Simulation summary

Within r2SCAN+rVV10, GaSbTeZn (R3m) is found to have an incompressibility of 53 GPa. In the lab, SrFeO3 (Pm-3m) shows a bulk modulus of 146 GPa. Within r2SCAN+rVV10, cubic perovskite strontium ferrate(IV) (Pm-3m) is found to have an incompressibility of 161 GPa. farringtonite-type Co2MgO8P2 was studied in DFT-r2SCAN, where its incompressibility equals 87 GPa. CaIr2Ti2 (I4/mmm) was studied in r2SCAN+rVV10, where its incompressibility equals 141 GPa. HgMg8Te12Zn3 (P1) was studied in r2SCAN+rVV10, where its incompressibility equals 42 GPa. Y3SnSe2 (C2/m) was studied in DFT-r2SCAN, where its incompressibility equals 69 GPa. BrF47Mn24 (P1) was studied in r2SCAN+U, where its incompressibility equals 78 GPa. tetraindium triselenide (In4Se3) (Pnnm) was studied in DFT-r2SCAN, where its incompressibility equals 28 GPa. AgAs2PrZn (P3m1) was studied in DFT-r2SCAN, where its incompressibility equals 76 GPa. Within DFT-r2SCAN, Co12Ni17 (I-43m) is found to have an incompressibility of 213 GPa. Within r2SCAN+rVV10, NaSr2Ta3O9 (P-3m1) is found to have an incompressibility of 209 GPa. Within r2SCAN+rVV10, Ag2Ca3P4Zn2 (P-3m1) is found to have an incompressibility of 72 GPa. Within r2SCAN+rVV10, Mg23ReTe32Zn8 (P-42m) is found to have an incompressibility of 42 GPa. Ga11MgNb18 (C2) was studied in DFT-r2SCAN, where its incompressibility equals 172 GPa. Within DFT-r2SCAN, MgPt15Si8 (I-4m2) is found to have an incompressibility of 207 GPa. Mo3Si4 (I4/mmm) was studied in DFT-r2SCAN, where its incompressibility equals 228 GPa. Within r2SCAN+rVV10, sodium hexahydroxostannate(IV) (Na2Sn(OH)6) (R-3) is found to have an incompressibility of 37 GPa. Within DFT-r2SCAN, Ni2SnTi2 (P42/mnm) is found to have an incompressibility of 158 GPa. Mg3Al2Ge3O12 (Ia-3d) was studied in DFT-r2SCAN, where its incompressibility equals 146 GPa. Within r2SCAN+rVV10, La2OY2 (P4/mmm) is found to have an incompressibility of 56 GPa. AgCdGaS4Zn (I-4) was studied in r2SCAN+rVV10, where its incompressibility equals 72 GPa. Cd2OZr4 (C2/m) was studied in DFT-r2SCAN, where its incompressibility equals 114 GPa. FeGeTi (P-62m) was studied in DFT-r2SCAN, where its incompressibility equals 144 GPa. Ho5S7 (C2/m) was studied in DFT-r2SCAN, where its incompressibility equals 86 GPa. Within r2SCAN+rVV10, MoSe16W7 (P-6m2) is found to have an incompressibility of 52 GPa. CdSe3Zn2 (Cc) was studied in r2SCAN+rVV10, where its incompressibility equals 63 GPa. Within DFT-r2SCAN, AgAlS4Sn (I-4) is found to have an incompressibility of 36 GPa. Within DFT-r2SCAN, CoOPY (P4/nmm) is found to have an incompressibility of 119 GPa. Within r2SCAN+rVV10, AuLi2Sb (F-43m) is found to have an incompressibility of 64 GPa. Within r2SCAN+rVV10, GeSb2Sr5 (Pnma) is found to have an incompressibility of 30 GPa. Cd4MgO5 (I4/m) was studied in DFT-r2SCAN, where its incompressibility equals 149 GPa. Ga5GePt3 (C2/c) was studied in DFT-r2SCAN, where its incompressibility equals 125 GPa.